MgV6S12 (P21/m) | r²SCAN (remark: the magnetic order is undecided) | net magnetic moment μ: 0.42 μB per atom
MgHfZn2 (Pmmn) | GGA-PBEsol | net magnetic moment μ: 0.00 μB per atom
Hg3AsS4Cl (P63mc) | HSE | calculated E$_g$^dir: 2.73 eV
double perovskite LiNd$_2$O$_6$Os | r²SCAN (remark: 4f moments left out) | net magnetic moment μ: 0.00 μB per atom
O$_9$S$_3$Sr (C2) | G0W0@r2SCAN | min. E$_g$^dir (G0W0, r2SCAN start): 7.02 eV | G₀W₀/r²SCAN gap difference E$_g$(direct) − E$_g$(fundamental): 0.06 eV
As$_2$Ca$_2$Cl$_2$MgZn (P3m1) | r²SCAN | theoretical density: 3.26 g/cc | ΔE vs. competing phases: 15 meV per atom | atomisation energy per atom: 3.58 eV per atom
post-perovskite MgGeO3 (Cmcm) | r²SCAN | modulus of rigidity: 76 GPa | elastic modulus: 201 GPa
Cu$_2$O$_5$Y$_2$ (I4$_1$/amd) | r2SCAN+U | atomic volume: 13.5 Å3/atom; vs lab value: Cu2O5Y2 (Pna21): volume = 13.05 Å³/atom (diffraction)